Computed values

Crystal & Space group & Case & measured & Theory & Remark & Result \\
\hline
Ga2TeSe & P63mc & sheet, 2 layers & GaTe0.5Se0.5 (alloy, monoclinic, C2/m): band gap = 1.8 eV (nanostructure, photoluminescence) & HSE06@PBE & - & calculated lowest direct bandgap 1.595 eV \\
rhombohedral PbMgSSe & R3m, rhombohedral & - & - & SevenNet-0 (machine-learned potential) & - & E$_{f}$ -0.90 eV/atom \\
orthorhombic ordered TaW$_{0.5}$Mo$_{0.5}$S$_{4}$ & Pmm2, orthorhombic & Cl at the S position (next to 1 Mo and 2 Ta), 6.25% Cl-doped & - & DFT-LDA & - & N(E) within ~0.4 eV of E$_{F}$ 0.331 states/eV per atom \\
trigonal ZrMo$_{2}$O$_{8}$ (zirconium molybdenum oxide) & P$\bar{3}$m1, trigonal & two-dimensional structure, N = 2 layers & - & HSE06@PBE & - & calculated energy band gap 5.03 eV \\
TaMoS2Se2 & P3m1 & neutral S vacancy (next to 3 Mo), 24-atom cell & - & PBE+D3(BJ) & - & average outward movement of the atoms coordinating the defect site -0.018 Å; largest host-atom relaxation distance 0.073 Å \\
GaP (gallium phosphide) & - & (110) surface, t$_{film}$ = 17.3 Å & - & GGA-PBEsol & - & avg. NN distance r$_{NN}$ 2.340 Å; film thickness (nucleus to nucleus) 15.80 Å; smallest interatomic separation 2.317 Å \\
HfSnS4 & Imma & - & - & GGA-PBE & - & calculated energy band gap 0.40 eV \\
tetragonal Fe-Co-Ni compound FeCoNi (100) surface & I4mm, tetragonal & t$_{film}$ = 3.7 Å & - & PET-OMat-S (machine-learned potential) & - & γ$_{surf}$ 2.42 J/m2 \\
In3Ga2As3Sb2 & R3m & - & - & GGA-PBEsol & - & stiffness matrix element C44 23.14 GPa; VRH Poisson's ratio 0.291; empirical-model Hv 3.872 GPa; longitudinal wave speed c$_{L}$ in a polycrystal 3.953 km/s; aggregate shear-wave velocity V$_{S}$ 2.148 km/s; Debye temperature from elastic wave velocities 233.7 K \\
orthorhombic ordered In$_{0.4}$Al$_{0.6}$P$_{0.8}$As$_{0.2}$ (100) surface & Imm2, orthorhombic & t$_{film}$ = 8.0 Å & - & GGA-PBE & - & electron affinity χ 4.27 eV \\
rocksalt AgI (110) surface & - & t$_{film}$ = 12.7 Å & - & PET-MAD-S 1.6 (machine-learned potential) & - & γ$_{surf}$ 0.24 J/m2 \\
rhombohedral ordered Mg$_{0.5}$Cd$_{0.5}$Te & R3m, rhombohedral & - & - & GGA-PBEsol & - & length of lattice vector a 4.568 Å; c lattice constant 22.30 Å; calculated density 4.845 g/cc; avg. NN distance r$_{NN}$ 2.790 Å; smallest interatomic separation 2.784 Å \\
rhombohedral ordered Ge$_{0.5}$Sn$_{0.5}$S$_{0.5}$Se$_{0.5}$ (11$\bar{2}$0) surface & R3m, rhombohedral & t$_{film}$ = 6.0 Å & - & DFT-LDA & - & calculated energy band gap 0.48 eV \\
trigonal Te & P3121 & - & a = 4.457, c = 5.929 Å (selenium type, hexagonal), density = 6.24 g/cm³ (hexagonal (trigonal symmetry), 298 K) & GGA-PBE & - & length of lattice vector a 4.497 Å; c lattice constant 5.942 Å; calculated density 6.109 g/cc; avg. NN distance r$_{NN}$ 2.884 Å; smallest interatomic separation 2.884 Å \\
trigonal ordered NbS$_{1.5}$Se$_{0.5}$ & P3m1, trigonal & - & - & optB88-vdW & doubtful & N(E) within ~0.4 eV of E$_{F}$ 0.696 states/eV per atom \\
orthorhombic NiPtGeSi (100) surface & Pmn2$_{1}$, orthorhombic & t$_{film}$ = 3.5 Å & - & RPBE & doubtful: it includes the strain energy of another functional's geometry & γ$_{surf}$ 1.00 J/m2 \\
orthorhombic GaInAlPSb$_{2}$ (110) surface & C222$_{1}$, orthorhombic & t$_{film}$ = 11.5 Å & - & GGA-PBEsol & - & ionization energy 4.43 eV \\
beta-Mg$_{2}$P$_{2}$O$_{7}$ & - & Ge at the P position, 25% Ge-doped & - & PBE+D3 & - & net spin magnetic moment per cell 1 μ_B; largest on-site spin moment 0.225 μ_B \\
HgZnSe2 & P3m1 & Bi substituting for Se (next to 3 Hg and 1 Zn), 1 in 16 & - & vdW-DF-C09 & doubtful: the moment doesn't fit the electron count, so bands are partly filled on this k-mesh & net spin magnetic moment per cell 0.667 μ_B; largest on-site spin moment 0.232 μ_B \\
rhombohedral TlNaF$_{2}$ (thallium sodium fluoride) & R$\bar{3}$m, rhombohedral & (11$\bar{2}$0) surface, t$_{film}$ = 3.5 Å & - & GGA-PBEsol & - & γ$_{surf}$ 0.17 J/m2 \\
rhombohedral ScInGa$_{2}$O$_{6}$ (scandium indium gallium oxide) & R3, rhombohedral & - & - & GGA-PBEsol & - & E$_{f}$ -2.24 eV/atom \\
rhombohedral K$_{2}$AlBZrO$_{6}$ & R3m, rhombohedral & - & - & GGA-PBEsol & - & average electron effective mass 0.51 m_e \\
CaF2 & - & (010) film, about 7 Å thick, with H for the outermost F & - & HSEsol & - & electron affinity χ 0.94 eV \\
Cr3NiSb4 & P-3m1 & - & - & GGA-PBEsol & - & N(E) within ~0.2 eV of E$_{F}$ 0.735 states/eV per atom; spin polarization near E$_{F}$ -8.60 %; largest on-site spin moment 2.724 μ_B \\
Mo (111) surface & - & t$_{film}$ = 6.3 Å & Mo (bcc, Im-3m): mean surface energy = 2.2 J/m² & PET-MAD-S 1.6 (machine-learned potential) & - & γ$_{surf}$ 3.26 J/m2 \\
HgSe (mercury selenide) & - & thin film exposing the (110) face, roughly 9 Å in thickness, outermost Se sites occupied by Te & - & LAK & - & electron affinity χ 4.08 eV \\
SnSb$_{2}$Te$_{4}$ & - & neutral Sn vacancy defect in a sheet, supercell of 28 atoms & - & PBE+D3 & - & work function 4.86 eV \\
orthorhombic PbTiO$_{3}$ (lead titanium oxide) & Cmm2, orthorhombic & N at the O position (2-fold site), (110)-oriented, in-plane biaxial strain of +1%, 1 of 18 sites doped & - & PBE+U & - & net spin magnetic moment per cell 1 μ_B; largest on-site spin moment 0.671 μ_B \\
InGaP2 & P3m1 & (11-20) surface, 6.1 Å film & - & GGA-PBE & - & avg. NN distance r$_{NN}$ 2.408 Å; film thickness (nucleus to nucleus) 4.595 Å; smallest interatomic separation 2.327 Å \\
orthorhombic WNbVTaO$_{8}$ (010) surface & Imm2, orthorhombic & t$_{film}$ = 10.2 Å & - & GGA-PBEsol & - & avg. NN distance r$_{NN}$ 1.918 Å; film thickness (nucleus to nucleus) 9.519 Å; smallest interatomic separation 1.795 Å \\
layered TiLiO$_{2}$ & - & Bi at the Ti position, 25% Bi-doped & - & r2SCAN+rVV10 & - & N(E) within ~0.4 eV of E$_{F}$ 0.453 states/eV per atom \\
orthorhombic Ta$_{2}$O$_{5}$ (tantalum oxide) & Cmmm, orthorhombic & (010) surface, t$_{film}$ = 19.5 Å & Ta2O5 (phase not stated): band gap = 4.0 eV (n-type) & GGA-PBEsol & - & calculated energy band gap 0.88 eV \\